Computed values

BeTe (P42/mnm, #136) by MS-B86bl -> calculated bandgap energy 2.3 eV [experiment: BeTe (F-43m): band gap 2.8 eV]
C2Ge3Sn (P3m1, #156), under an applied pressure of 5 GPa by rSCAN -> calculated bandgap energy 0.0 eV
AlBr2Cl (P1, #1) by LDA -> calculated bandgap energy 3.7 eV
SnTe4Ti (P3m1, #156), (0001) plane strained biaxially by +1.5%, remaining dimensions unchanged by r2SCAN+rVV10 -> calculated bandgap energy 0.0 eV
LaPSSc (R3m, #160) by SCAN -> calculated bandgap energy 0.0 eV
smithsonite (CO3Zn) (R-3c, #167), under biaxial strain of -2% in the (11-20) plane by TASK -> calculated bandgap energy 5.2 eV
GePbSi (C2/m, #12), at the lattice parameters of SnGeSi by HSE06 -> calculated bandgap energy 0.0 eV
Al3InN2P2 (P3m1, #156) by HSE06 -> calculated bandgap energy 0.4 eV
B4Nb2V (Immm, #71) by HSEsol -> calculated bandgap energy 0.0 eV
CdMgSSe (Pmm2, #25), under an applied pressure of 0.5 GPa by HSE06 -> calculated bandgap energy 2.7 eV
CdHg2SeTe2 (P3m1, #156) by PBEsol -> calculated bandgap energy 0.0 eV
half-Heusler BiErPt, under biaxial strain of -1% in the (001) plane by HSE06 -> calculated bandgap energy 0.0 eV
S2Si (Fdd2, #43) by DD-RSH-CAM -> calculated bandgap energy 5.2 eV
B4CO4 (I-4, #82) by evGW0@r2SCAN -> calculated bandgap energy 8.0 eV
Be2SSe (I-42d), at 5 GPa by DD-r2SCANH -> calculated bandgap energy 4.1 eV
MoS3Se5W3 (P3m1, #156), under an applied pressure of 1.5 GPa by r2SCAN0 -> calculated bandgap energy 1.7 eV
LaPd4Zn (Cmmm, #65), under biaxial strain of -3% in the (100) plane by HISS -> calculated bandgap energy 0.0 eV
S7SeSn4 (R3m, #160), under an applied pressure of 4.5 GPa by PBEsol -> calculated bandgap energy 0.6 eV
AlNi2Pd (P4/mmm, #123), -1% uniaxial strain parallel to [001] by HISS -> calculated bandgap energy 0.0 eV
Ta (Pm-3n) by PBEsol -> calculated bandgap energy 0.0 eV [experiment: Ta (Im-3m): band gap 0 eV (a metal, no gap)]
AgAl3Ge2Y3 (P-62m, #189) by optB88-vdW -> calculated bandgap energy 0.0 eV
CaNb2O6 (C2/m, #12) by HSE06 -> calculated bandgap energy 5.3 eV
WMo2Cr (F-43m), -0.75% biaxial strain in the (001) plane by LAK -> calculated bandgap energy 0.0 eV
Te2V (P-3m1, #164), +3.6% [1-100]/[0001] shear strain by HSE06+D3(BJ) -> calculated bandgap energy 0.0 eV